DFT results

At the DFT (LDA) level, nitrogen (C222<sub>1</sub>) (external pressure of 3 GPa) shows an atomic volume of 13.0 Å^3/atom.
According to PET-OMat-S (machine-learned potential), β1-Cu<sub>3</sub>Al (+0.75% uniaxial deformation along [111]) has an atomic volume of 12.4 Å^3/atom.
According to hybrid DFT (HSE06), BaSrZnWO6 (F-43m) has an atomic volume of 13.0 Å^3/atom.
According to vdW-DF3-opt2, intermetallic BaCaNi (P2<sub>1</sub>/m) has an atomic volume of 33.2 Å^3/atom.
At the BEEF-vdW level, intermetallic AgAuSn<sub>8</sub> (C222) ((100)-plane biaxial strain: -2%) (remark: doubtful: it relaxed to a cell whose proportions differ from the given one's by over 8%) shows an atomic volume of 27.1 Å^3/atom.
Experiment gives TlNO3 (Pnma) a volume of 15.61 Å³/atom (300 K, diffraction). At the DFT (r2SCAN) level, thallium(I) nitrate (R3m) (remark: doubtful: it relaxed to a cell whose proportions differ from the given one's by over 8%) shows an atomic volume of 16.3 Å^3/atom.
At the hybrid DFT (HSE06) level, Sr<sub>2</sub>Au<sub>4</sub>ZnAgAl<sub>4</sub> (C2/m) (external pressure of 1 GPa) shows an atomic volume of 20.9 Å^3/atom.
According to DFT (PBEsol), intermetallic IrCu<sub>3</sub> (Pmm2) has an atomic volume of 12.2 Å^3/atom.
According to HSEsol, the lead iridium bismuth oxide Pb<sub>2</sub>IrBiO<sub>6</sub> (R-3) has an atomic volume of 14.0 Å^3/atom.
At the HISS level, Ba<sub>4</sub>Ag<sub>2</sub>AsP (P2/m) shows an atomic volume of 40.5 Å^3/atom.
At the hybrid DFT (HSE06) level, Fe2NiPd (Cmmm) shows an atomic volume of 13.0 Å^3/atom.
At the Stillinger-Weber (force field) level, the cadmium mercury selenide CdHg<sub>3</sub>Se<sub>4</sub> (I-42m) shows an atomic volume of 28.0 Å^3/atom.
As measured, SrCO3 (Pnma) has a volume of 12.84 Å³/atom (diffraction). According to BEEF-vdW, strontium carbonate (Imm2) has an atomic volume of 14.4 Å^3/atom.
At the hybrid DFT (HSE06) level, intermetallic PtNi<sub>5</sub> (P-6m2) ((0001)-plane biaxial strain: -0.75%) (remark: doubtful) shows an atomic volume of 12.4 Å^3/atom.
At the DFT (r2SCAN) level, Ga3Al2Sb5 (R3m) shows an atomic volume of 29.1 Å^3/atom.
According to PET-MAD-S 1.6 (machine-learned potential), In<sub>2</sub>Al<sub>3</sub>PAs<sub>4</sub> (I-4m2) has an atomic volume of 24.5 Å^3/atom.
At the PET-OMAD-S (machine-learned potential) level, LaMo<sub>2</sub>Ge<sub>2</sub>C (P4/mmm) shows an atomic volume of 16.6 Å^3/atom.
According to GFN1-xTB (tight binding), SiGe (P-4m2) (+3% uniaxial strain along [100]) has an atomic volume of 23.4 Å^3/atom.
In the lab, LaNbO4 (C2/c) shows a volume of 13.85 Å³/atom (diffraction). According to DFT (LDA), LaNbO4 (P2/c) has an atomic volume of 13.2 Å^3/atom.
According to DFT (LDA), the cadmium zinc selenide CdZnSe<sub>2</sub> (P-4m2) has an atomic volume of 24.1 Å^3/atom.
At the DFT (LDA) level, Sc3ZnC (Pm-3m) shows an atomic volume of 17.2 Å^3/atom.
At the PET-MAD-S 1.6 (machine-learned potential) level, SrAg2GaSn (Imm2) shows an atomic volume of 23.4 Å^3/atom.
At the DFT (LDA) level, Ga2SeS (R3m) shows an atomic volume of 18.6 Å^3/atom.
According to OFR2, the rhodium aluminum silicide Rh<sub>2</sub>AlSi<sub>2</sub> (P-3m1) has an atomic volume of 14.3 Å^3/atom.
At the hybrid DFT (HSE06) level, Na<sub>3</sub>Sr<sub>3</sub>AsSb<sub>2</sub> (P-62m) (external pressure of 3 GPa) shows an atomic volume of 28.2 Å^3/atom.
According to DFT (PBEsol), Sc<sub>3</sub>HfSb<sub>2</sub>C<sub>2</sub> (P3m1) has an atomic volume of 17.3 Å^3/atom.
According to r²SCAN+D3(BJ), As<sub>4</sub>Se<sub>5</sub> (P2<sub>1</sub>/m) has an atomic volume of 27.9 Å^3/atom.
At the SevenNet-l3i5 (machine-learned potential) level, PtNi5Sn2 (I4/mmm) shows an atomic volume of 13.7 Å^3/atom.
According to SevenNet-l3i5 (machine-learned potential), NiZrF6 (R-3) (remark: doubtful) has an atomic volume of 16.7 Å^3/atom.
At the DFT (r2SCAN) level, Cu<sub>2</sub>ZnHfS<sub>2</sub>Te<sub>2</sub> (Fmm2) (external pressure of 4 GPa) shows an atomic volume of 22.3 Å^3/atom.
According to DFT (PBEsol), V3Mo2 (R-3m) (at 6 GPa) has an atomic volume of 13.5 Å^3/atom.
At the AM05 level, intermetallic Sr<sub>2</sub>CuPdAl<sub>6</sub> (Amm2) shows an atomic volume of 20.2 Å^3/atom.